* TaIr5Al4 in P4/mmm, (110) surface: r2SCAN+rVV10 work function 5.1 eV
* ORbTl in #12: r2SCAN+rVV10 magnetic moment 0.0 μB/atom
* ordered KMg0.5Zn0.5F3 in #123: HSE06 calculated least direct gap 8.29 eV
* Ni2Th in #191: r2SCAN, from the Fermi surface mean plasma frequency 4.62 eV
* wurtzite GaN in P63mc: r2SCAN+rVV10 electrons' distance to the next band at their edge 2.50 eV, holes' least distance to the next band, among the states near their edge 0.00 eV, hole mass in the lightest direction 1.40 mₑ, hole mass in the heaviest direction 1.74 mₑ, distance from the holes' edge to the other spin's 0.00 eV, holes' distance to the next band at their edge 0.00 eV [measured: hole mass = 0.6 m_e (density-of-states)]
* Ca7F48Nb8V in #2: r2SCAN (remark: the magnetic order is undecided) magnetic moment 0.2 μB/atom
* Al5O12Sc3 in #230: r2SCAN formation energy -3.5 eV/atom
* Mg2Rh3Si in P63/mmc: r2SCAN formation energy -0.6 eV/atom
* Si2Te2Y5 in #64: r2SCAN largest atomic moment 0.29 μB, magnetisation 0.09 T, size of the spin polarisation at Fermi level 9 %
* AsHoPd in #62, (101) surface plane: r2SCAN work function 3.1 eV
* CaCuVO4 in Cmcm: r2SCAN volume 13 Å³/atom
* AsLiMnO5 in #2: r2SCAN+U+rVV10 largest atomic moment 2.46 μB, magnetisation 0.00 T, lead of parallel spins over the best other order -18 meV per magnetic atom
* Rb3YF6 in I4/mmm, (101) surface: r2SCAN surface energy 0.0 J/m2
* RbSc3Te4 in #194: r2SCAN magnetic moment 0.0 μB/atom
* Pt2Si in I4/mmm, dilute Ca solute: r2SCAN heat of solution of Ca -0.05 eV, heat of solution of Ca at saturation 2.64 eV, change of volume by one atom of Ca 14.5 Å³, binding energy of Ca with a vacancy -0.14 eV
* Gd4SiTe3 in #139: HSE06 calculated band gap 0.0 eV
* Ag2CuPTe4 in I-4, interstitial O: the study of a defect (r2SCAN+rVV10, against HSE06's band edges) defect's formation energy in mid-gap, under the growth that favours it 1.07 eV, interstitial's formation energy in mid-gap, from its element -1.89 eV
* BNi4Th in #191: r2SCAN density 10.40 g/cm³, energy above competing phases -13 meV/atom, cohesive energy 5.59 eV/atom, states at Fermi level 0.60 per eV per atom
* B2GeNiO6 in #148: r2SCAN volume 9 Å³/atom
* pyrite-type NiS2: HSE06 calculated least direct gap 2.49 eV
* LaNaO6Ti2 in #146: r2SCAN density 5.08 g/cm³, energy above competing phases 23 meV/atom, cohesive energy 6.46 eV/atom
* GaLa24O48Ti7 in #8: HSE06 (remark: the magnetic order is undecided) largest atomic moment 0.62 μB, magnetisation 0.01 T
* tetragonal Fe8O23Sr8: r2SCAN (remark: the magnetic order is undecided) largest atomic moment 3.70 μB, magnetisation 0.41 T, size of the spin polarisation at Fermi level 74 %, lead of parallel spins over the best other order -48 meV per magnetic atom
* OSn in #64: rev-vdW-DF2 formation energy -1.3 eV/atom [measured: OSn (P4/nmm): formation enthalpy = -280.7 kJ/mol (298 K)]
* pyrochlore Hf2O7Y2 in #227: a search for hops corrected in HSE06 (with a learned potential, which alone relaxed some or all structures) (remark: here with no correction for the supercell's size) migration barrier for interstitial Cu along the easiest path, by HSE06 1.196 eV
* Cu2GeS4Sr in #121: r2SCAN electronic permittivity by r2SCAN 6.90
* KTe3V2 in #166: r2SCAN+rVV10 volume 27 Å³/atom
* B3Fe5 in #140, (213) surface plane: r2SCAN adsorption energy of O by r2SCAN -1.31 eV, adsorption energy of N by r2SCAN -1.24 eV, adsorption energy of N less that of O by r2SCAN 0.072 eV
* CaGa4Pt6 in #187: r2SCAN magnetic moment 0.0 μB/atom
* α-O7Si2Y2: r2SCAN shear modulus 56 GPa, Young's modulus 148 GPa [measured: O7Si2Y2 (C2/m): shear modulus = 65 GPa; O7Si2Y2 (beta (type C), C2/m): Young's modulus = 188 GPa (ceramic, 300 K, nanoindentation)]
* K3SbSe4 in #161: r2SCAN electrons' distance to the next band at their edge 0.20 eV, holes' least distance to the next band, among the states near their edge 0.00 eV, hole mass in the lightest direction 1.36 mₑ, hole mass in the heaviest direction 2.04 mₑ, distance from the holes' edge to the other spin's 0.00 eV, holes' distance to the next band at their edge 0.00 eV
* beta-Li3O4V: QSGW with the vertex band gap by QSGW with the vertex 7.52 eV, least direct gap by QSGW with the vertex 7.58 eV [measured: optical gap = 3.87 eV (single crystal, UV-visible transmission edge)]